| Crystal | Space group | System | Functional | Remark | Result | expt. |
|---|---|---|---|---|---|---|
| TaW₂VP₄ | C2 | - | PBEsol+DMFT | - | largest persistent d-electron local moment in the paramagnet 0.227 μ_B; maximum instantaneous local moment of a d shell 1.834 μ_B; quasiparticle mass enhancement factor m*/mb 1.103 | - |
| YScAl₂N₄ | P2/m | +1.2% (001) biaxial strain | WC | - | theoretical band gap 0.57 eV | - |
| HfNbN | Pmn2₁ | - | MACE-MPA-0 (machine-learned potential) | - | lowest optical phonon frequency at Γ (imaginary shown as negative) 92.28 cm⁻¹ | - |
| FrYSe₂ | R3̄m | +1.6% strain along [112̄0], no Poisson relaxation | PET-MAD-S 1.6 (machine-learned potential) | - | lowest optical phonon frequency at Γ (imaginary shown as negative) 35.67 cm⁻¹ | - |
| SrLa2S2F4 | I4/mmm | -1% biaxial strain in the (001) plane | HSE06 | - | relative change in the (001) interplanar spacing 0.903 % | - |
| Ba₂CdTeO₆ | R3̄ | +3.6% (0001) biaxial strain, out-of-plane dimension fixed | DD-RSH-CAM | - | theoretical band gap 3.68 eV | unstrained Ba2CdTeO6 (I4/m): band gap = 3.3 eV (powder, diffuse reflectance) |
| ScSBr | C2/m | - | LDA | - | theoretical lowest direct bandgap 2.481 eV | - |
| SrPdBi₂O₆ | R3 | - | r2SCAN | - | E_form -1.36 eV per atom | - |
| Cs3Rb3Au4I2 | C2/m | - | MACE-MPA-0 (machine-learned potential) | - | K0 9 GPa | - |
| ordered Ga₀.₄Al₀.₆P₀.₂Sb₀.₈ | R3m | - | optB86b-vdW | doubtful: the gap is so narrow that the bands may be crossed or inverted | theoretical band gap 0.03 eV | - |
| TiSi4C5 | I-4 | - | PET-OMAD-S+D3(BJ) (machine-learned potential) | - | E_form -0.17 eV per atom | - |
| MgHg₂S₃ | Immm | - | PET-OMAD-S (machine-learned potential) | - | K0 72 GPa | - |